DFT results

[RPBE] Sn2CuAg (Pmma, No. 51): energy of formation = 0.0 eV/atom
[revTPSS] alpha-rhodium(III) oxide, biaxially strained by +1.5% in the (10-10) plane: mean electron mass = 2.34 m_e
[PBE] MoSb (P6_3/mmc, No. 194), keeping the CrSb lattice: net moment = 0.0 μB/atom
[PBE] Ti2CN (Pmm2, No. 25), biaxially strained by +2.4% in the (100) plane: longest distance from N to its first shell of neighbours = 2.209 Å, strain normal to the (100) plane = -0.913 %
[r²SCAN+rVV10] Sn2HfS3Se3 (Cm, No. 8): volume = 25 Å³/atom
[PBEsol] Ga3AlAs4 (Pmm2): longest distance from As to its first shell of neighbours = 2.458 Å
[rigid-ion Morse (force field)] low cristobalite (silica): volume = 13 Å³/atom; vs experiment: volume = 14.27 Å³/atom (296 K, diffraction)
[PBE] Al2PAs (R3m), +2.4% biaxial strain in the (0001) plane: calculated band gap = 1.4 eV
[HSE03] ZrHfSi2O8 (Pmm2, No. 25), at 7.5 GPa: calculated smallest direct gap = 3.858 eV
[LDA] MnAu (Pm-3m, No. 221) (remark: not the ground state): density of states at the Fermi level = 0.713 states/eV per atom, mean Fermi velocity = 5.596 10⁵ m/s, spin polarisation near the Fermi level = -52.25 %, largest spin moment on one atom = 3.634 μB; vs experiment: MnAu (body-centred tetragonal, c/a < 1, P4/mmm): ordered moment = 4.2 μB (for Mn)
[PBE] W2NbTaS8 (Cmmm, No. 65) (remark: doubtful: it includes the strain energy of another functional's geometry): energy of formation = -0.7 eV/atom
[PBEsol] Nb2MgO5 (Cmcm, No. 63): volume = 12 Å³/atom